Computed values

Q: What does SevenNet-l3i5 (machine-learned potential) give for Nb6AlSn (space group Pm-3) (remark: doubtful: the cell and its end members may not have kept one structure)?
A: The energy relative to the composition-weighted average of Nb3Al and Nb3Sn in their Pm-3n forms is 5.028 meV atom⁻¹.

Task: estimate the HSE03 result for Ti2Ni (space group Fd-3m).
Answer: D(E) averaged from about 0.4 eV below to about 0.4 eV above EF 0.733 states/eV per atom

Task: estimate the r2SCAN result for IrSn2Pb2 (space group Pnc2) (remark: doubtful).
Answer: index of refraction n for 589 nm light 3.265 and k at 589 nm 3.914

Task: estimate the PBEsol result for a (100) slab of AlZrTaO6 (space group P42nm) (9.3 Å thick film).
Answer: calculated energy gap 3.09 eV

Q: What does HSE03 give for a (100) slab of CsK2AsO4 (space group I-42m) (12.7 Å thick film)?
A: The electron affinity is 1.74 eV.

Q: What does r2SCAN+rVV10 give for SrYNi2Ge4 (space group C2)?
A: The D(E) averaged from about 0.4 eV below to about 0.4 eV above EF is 0.390 states/eV per atom.

Experimentally, Fe2B (I4/mcm) has a volume of 9.24 Å³/atom (diffraction).
Task: estimate the PBEsol result for CuAl2-type Fe2B.
Answer: volume 8.7 Å^3/atom

Task: estimate the HSE06 result for a (100) film of Ca3Mg2Al7 (about 14 Å thick (on the ordered crystal's own axes)).
Answer: calculated energy gap 0.00 eV